First-principles data

L10 iron platinum in #123, +1% biaxial strain in the (001) plane; SevenNet-0 (machine-learned potential); mean atomic volume 14 A^3/atom; vs measured: unstrained FePt (P4/mmm): volume 13.80 Å³/atom (diffraction)
TiGeO4 in #14, -3% uniaxial strain along [100]; rev-vdW-DF2; mean atomic volume 10 A^3/atom
MgZn4S5 in R3m; SevenNet-l3i5 (machine-learned potential); softest optical mode frequency at q = 0 (negative if unstable) 43.64 1/cm
Pt2NbSe4Te2 in #12; DFT-PBE; density of states within about 0.2 eV of the Fermi energy 0.749 states/eV per atom
SnGe4STe4 in R3m; r2SCAN+rVV10 (remark: doubtful: it includes the strain energy of another functional's geometry); formation energy -0.1 eV/atom
L11 PdPt in #166; DFT-PBE (remark: doubtful); density of states within about 0.4 eV of the Fermi energy 1.625 states/eV per atom
Cu2WS2Se2 in P2, +4.5% uniaxial strain along [010], other dimensions held; rev-vdW-DF2; energy relative to the unstrained structure 11.12 meV per atom
Cu4PtLu in #216; DFT-PBE; calculated electronic band gap 0.0 eV
TiOF2 (titanium oxydifluoride) in #123, at 6 GPa; DFT-PBEsol; hole eff. mass (directional harmonic avg.) 0.515 m_0
TiSnPb2O6 in #225, -0.75% biaxial strain in the (001) plane; PBEsol+U; effective mass of electrons 0.27 m_0
MgSnCd2O4 in #99, at 2.5 GPa; PET-MAD-S 1.6 (machine-learned potential); mean atomic volume 14 A^3/atom
Mo3VN4 in #10; DFT-PBEsol; density of states within about 0.2 eV of the Fermi energy 0.519 states/eV per atom
InN (indium(III) nitride) in #216, -1% biaxial strain in the (001) plane; DFT (LDA); energy relative to the unstrained structure 1.452 meV per atom; average in-plane normal stress (+ tensile, − compressive) -1.422 GPa
Sc2SeTe2, freestanding sheet; DFT-PBEsol; average nearest-neighbor distance ⟨d_NN⟩ 2.762 Å; vertical distance between the top and bottom atoms 6.640 Å; a-axis length 3.999 Å; average Sc-site bond length (6 nearest neighbors) 2.854 Å
rhombohedral potassium hexafluoroarsenate(V) in #148, +3% uniaxial strain along [11-20]; GW (G0W0@PBE); calculated electronic band gap 9.8 eV
Ti5TlS8 in #12, +1.2% biaxial strain in the (001) plane; GFN1-xTB (tight binding); calculated electronic band gap 0.0 eV
ordered ZnS0.5Se0.5 in #186, +3% biaxial strain in the (0001) plane, other dimensions held; DFT-PBE; average nearest-neighbor distance ⟨d_NN⟩ 2.429 Å; shortest S–X distance (X in the first shell) 2.379 Å; distance from sulfur to the furthest atom in its first coordination sphere 2.456 Å
GaTlPAs in #46; PBEsol+D3 (remark: doubtful: it includes the strain energy of another functional's geometry); configurational energy (Pmm2 ordering taken as zero) 0.605 meV per atom
ordered Al0.5Ga0.5As in #8; DFT-r2SCAN (remark: doubtful: it includes the strain energy of another functional's geometry); configurational energy (Pm ordering taken as zero) -0.131 meV per atom
Al2PAs in R3m, -1.2% biaxial strain in the (0001) plane; DFT-PBE; energy relative to the unstrained structure 3.482 meV per atom; average in-plane normal stress (+ tensile, − compressive) -2.092 GPa
rock-salt germanium monoselenide; DFT-PBEsol; a-axis length 5.561 Å; density 5.855 g/cm^3; average nearest-neighbor distance ⟨d_NN⟩ 2.780 Å; vs measured: a = 5.73 Å (high-temperature cubic B1); GeSe (orthorhombic, Pnma): density 5.6 g/cm³ (298 K)
ordered BaAl2As0.5P1.5 in #4; DFT-PBE; calculated minimum direct band gap 1.116 eV
wurtzite cadmium(II) telluride in #186; TASK; calculated minimum direct band gap 1.961 eV; vs measured: CdTe (P63mc): band gap 1.47 eV (film, UV-Vis absorption)
GaB2N2Sb in Cm, at 4 GPa; optB88-vdW; calculated electronic band gap 0.0 eV